First-principles data

Calculations on the 189Os Mössbauer spectrum of OsNpPbO₆ (space group P-31c) with DFT-r2SCAN yield an eQV_zz(Os) of -3.04 mm/s, a Vzz at the Os nucleus of -4.27 ×10²¹ V/m² and an electric field gradient asymmetry η at the osmium nucleus of 0.33.
With r2SCAN with HSE06 band edges, we obtain for interstitial Al (Alᵢ) in CuPt-ordered AlGaAs₂ a zero-phonon line for electron capture in charge state +3 of 1.00 eV, a Franck-Condon shift dFC for capture of an electron by a center of charge +3 of 0.08 eV, an emission peak energy for radiative electron capture in charge state +3 of 0.92 eV and a luminescence band width at 300 K for capture of an electron by the defect with charge +3 of 0.15 eV.
With DFT-r2SCAN, we obtain for the 197Au Mössbauer spectrum of AuPt₂Mo (space group P4/mmm) a gold quadrupole splitting Δ of 1.05 mm/s, a Vzz at the Au nucleus of 9.93 ×10²¹ V/m² and an electric field gradient asymmetry η at the gold nucleus of 0.00.
Calculations on quadruple perovskite CaCu3Mn4O12 (space group Im-3) with DFT-r2SCAN yield a spin stiffness D of 152 meV Å² and an exchange stiffness constant Aex of 2.9 pJ/m.
With r2SCAN shifted to the HSE06 gap+SOC, we obtain for Pa₂TeCl₈ (space group C2/m) a direct optical absorption coefficient α at λ = 589 nm of 4.3 per μm.
Calculations on SnCeOS₂ (space group P4/nmm) with DFT-r2SCAN yield an interband contribution to ε2 at 3 eV of 7.8 and an interband contribution to ε2 at 5 eV of 6.2.
Calculations on AlCl₃ (space group C2/m) with r2SCAN+rVV10 yield an rms vibrational amplitude of Al in the a direction at 298 K of 0.098 Å, an Al rms displacement from equilibrium along b, ⟨u_b²⟩^(1/2), at 298 K of 0.096 Å, a √⟨u_c²⟩ of Al at 298 K of 0.127 Å, an rms vibrational amplitude of Cl in the a direction at 298 K of 0.111 Å, a Cl rms displacement from equilibrium along b, ⟨u_b²⟩^(1/2), at 298 K of 0.110 Å and a √⟨u_c²⟩ of Cl at 298 K of 0.129 Å.
With DFT-r2SCAN, we obtain for Mn₂Sr₂O₅ (space group Cmmm) a Neel temperature of 366 K, a width of the magnon spectrum of 102 meV and a velocity of the slowest spin waves of 15 km/s. In the lab, Mn2Sr2O5 (Pbam) shows a Néel temperature of 375 K (by neutron diffraction, on a powder).